Calculated properties

When rutile IrO2 is calculated with LDA, the mean atomic volume is 10.3 Å³ per atom. Measurements on it find a volume of 10.68 Å³/atom (diffraction).

When tetragonal YZrSb (P4/nmm, No. 129) is calculated with HSE06, the near-Fermi-level density of states (DOS, window half-width ≈ 0.4 eV) is 0.657 states/eV per atom.

We ran r²SCAN-L on Au2In2Te3Se (P1) and found that its energy of mixing ΔE_mix (reference states: AuInTe2 and AuInSe2, both in space group P1) is 13.26 meV/atom.

We ran r2SCAN on orthorhombic Ba2Pt2Zn (Immm, No. 71) and found that its resistivity ρ at 300 K is 43.2 micro-ohm cm.

When SnTe (Pnma) (at 4 GPa) is calculated with HISS+SOC, the calculated VBM–CBM gap is 0.00 eV. As measured, SnTe (Fm-3m) at ambient pressure has a band gap of 0.3 eV (0 K).

We ran MS-PBEl on rhombohedral TiO3 (R-3c, No. 167) (on the lattice of IrO3) and found that its near-Fermi-level density of states (DOS, window half-width ≈ 0.4 eV) is 0.344 states/eV per atom, its degree of spin polarisation around E_F is -99.83 % and its largest atomic spin magnetic moment is 0.620 μ_B.

We ran PET-OMat-S (machine-learned potential) on rhombohedral SrCu3 (R-3m, No. 166) and found that its formation energy is -0.08 eV/atom.

We ran PBEsol+SOC on orthorhombic Ba2Co3IrAs4 (C222, No. 21) (remark: doubtful: it includes the strain energy of another functional's geometry) and found that its energy of mixing ΔE_mix (reference states: BaIr2As2 and BaCo2As2, both in space group I4/mmm) is 4.051 meV/atom.